Calculated properties

crystal  symmetry  system  observed  theory  remark  result
ZrSiGe  F222  -  -  GGA-PBE  -  V/N 17.6 Å³/atom
AuCuSn₂  P3̄m1, #164  under uniaxial strain of -1.5% in the [0001] direction  -  LDA  -  near-Fermi-level density of states (DOS, window half-width ≈ 0.2 eV) 0.307 states/eV per atom; average vF 11.61 10⁵ m/s; uniaxial tensile stress (negative in compression) -2.591 GPa
GaScAl2O6  R3  -1.5% biaxial strain in the (0001) plane  -  AM05  -  directional harmonic mean hole mass ⟨1/mh*⟩⁻¹ 1.605 m₀
HfPtS₄  P3m1, #156  -  -  PET-OMat-S+D3(BJ) (machine-learned potential)  -  ΔEf -1.08 eV per atom
HfTiZr2O8  P-1  +3% biaxial strain in the (001) plane  -  HSE  -  calculated band gap Eg 3.95 eV
Sr₂NbTiO₆  P4/mmm, #123  -  -  r²SCAN  -  mass density 5.425 g/cm^3; average nearest-neighbour interatomic distance 2.135 angstrom; lattice constant a 3.982 angstrom; c-axis lattice parameter 7.954 angstrom; average Nb-site bond length (6 nearest neighbors) 1.994 angstrom
cubic PTO  -  initial space group: Pm-3m  -  GGA-PBE  -  calculated direct band gap 1.708 eV
TiZr₃O₈  I4/mmm, #139  -  -  GGA-PBE  -  ΔEf -3.17 eV per atom
Pd₈In₂Se  P4/mmm, #123  shear strain of +2.25% between the [100] and [001] directions  -  LDA  -  average nearest-neighbour interatomic distance 2.626 angstrom; shortest bond length from In to its first coordination sphere 2.742 angstrom; d_max from In to its first coordination shell 2.830 angstrom
Zr₃CN  R3c, #161  -  -  GGA-PBE  -  V/N 15.0 Å³/atom
AgCdVF₆  P3̄1c, #163  -  -  PBE+U  -  V/N 14.8 Å³/atom
Ti3Nb2Ru5  P2/m  -  -  MACE-MPA-0 (machine-learned potential)  without LO-TO splitting  top zone-centre optical mode 297 cm-1
SnGeSe₂  -  two-dimensional (2D) nanosheet, ε_biax = +2.4% in plane  -  LDA  -  CBM depth below vacuum 4.18 eV
Mo₅Ge₃  I4/mcm, #140  -  -  GGA-PBE  doubtful: it includes the strain energy of another functional's geometry  ΔEf -0.08 eV per atom
tungsten diselenide  P6₃/mmc, #194  with the lattice vectors of WS₂  WSe2 (1H monolayer, P63/mmc): hole mass = 0.4 m_e (monolayer, doped, scanning SET compressibility)  r²SCAN+rVV10  -  directional harmonic mean hole mass ⟨1/mh*⟩⁻¹ 0.779 m₀
In2Al5N7  I-4m2  -  -  GGA-PBEsol  -  calculated band gap Eg 1.71 eV
Ta₃WC₄  C2/m, #12  +3% (001) biaxial strain, out-of-plane dimension fixed  -  GGA-PBE  -  calculated band gap Eg 0.00 eV
double perovskite Ba₂ScNbO₆  -  -  -  GGA-PBEsol  -  calculated direct band gap 2.745 eV
HfZr3N4  C2/m  -  -  LDA  doubtful: it includes the strain energy of another functional's geometry  ΔEf -2.18 eV per atom
BiSb3Se2Te4  -  sheet, -0.5% uniaxial strain along a shortest lattice vector  -  HSE06@PBE  -  ionisation energy 5.13 eV
Al₆Te₂Se₃S  Cm, #8  -  -  PBE+D3  -  calculated direct band gap 1.278 eV
zirconium tetrabromide  P2/c, #13  +1.5% biaxial strain parallel to (001)  -  LDA  doubtful  effective mass of electrons 2.20 m₀
strontium stannate  P4/mbm, #127  -  -  vdW-DF-cx  -  ΔEf -2.50 eV per atom
orthorhombic perovskite BTO  -  -  highest zone-centre phonon = 532 cm⁻¹ (Raman scattering)  GGA-PBEsol  without LO-TO splitting  top zone-centre optical mode 520 cm-1
molybdenum monocarbide  P6₃mc, #186  -  -  GGA-PBE  -  near-Fermi-level density of states (DOS, window half-width ≈ 0.2 eV) 0.409 states/eV per atom
MoMnB₂  I4₁md, #109  -  -  LAK  -  near-Fermi-level density of states (DOS, window half-width ≈ 0.2 eV) 0.323 states/eV per atom; spin polarization near EF 9.01 %; largest atomic spin magnetic moment 2.955 μ_B
Ti₅Nb₂N₇  C2/m, #12  -  -  r²SCAN  -  near-Fermi-level density of states (DOS, window half-width ≈ 0.4 eV) 0.427 states/eV per atom
TiTaAl4  Imma  +1.5% uniaxial strain along [010]  -  GGA-PBEsol  -  lattice constant a 3.913 angstrom; b lattice parameter 3.992 angstrom; c-axis lattice parameter 24.26 angstrom; mass density 5.901 g/cm^3; average nearest-neighbour interatomic distance 2.711 angstrom; shortest bond length from Al to its first coordination sphere 2.690 angstrom
InGaSSe  P3m1, #156  -  -  PBE+D4  -  calculated band gap Eg 0.67 eV
Li2CuMn3O8  R3m  -  -  GGA-PBEsol  -  V/N 9.5 Å³/atom
GaPt₇  Fm3̄m, #225  -  -  MACE-MPA-0 (machine-learned potential)  -  lowest optical phonon frequency at Γ (imaginary shown as negative) 33.09 cm-1
wurtzite InAs  P63mc  -  InAs (F-43m): volume = 27.79 Å³/atom (diffraction)  PBE+D4  -  V/N 28.5 Å³/atom